Calculations on Rb8Sr6Lu6SnTe7O42 (R-3) with r2SCAN, Reuss's bound at 300 K yield a BR (300 K, r2SCAN) of 138.0 GPa. With r2SCAN, Reuss's bound at 300 K, we obtain for InLu3C (Pm-3m, no. 221) a BR (300 K, r2SCAN) of 90.9 GPa. With r2SCAN+rVV10, Reuss's bound at 300 K, we obtain for In2CdGeAs4 (I-42m, no. 121) a BR (300 K, r2SCAN) of 60.3 GPa. With r2SCAN, Reuss's bound at 300 K, we obtain for hexagonal ReB2 a BR (300 K, r2SCAN) of 336.8 GPa. Experiment gives ReB2 (P63/mmc) a bulk modulus of 360 GPa (hexagonal ReB2, synchrotron powder XRD in diamond anvil cell). Calculations on PaYCeO6 (Imm2, no. 44) with r2SCAN, Reuss's bound at 300 K yield a BR (300 K, r2SCAN) of 193.1 GPa. With r2SCAN, Reuss's bound at 300 K, we obtain for BeB2O4 (Cc, no. 9) a BR (300 K, r2SCAN) of 240.1 GPa.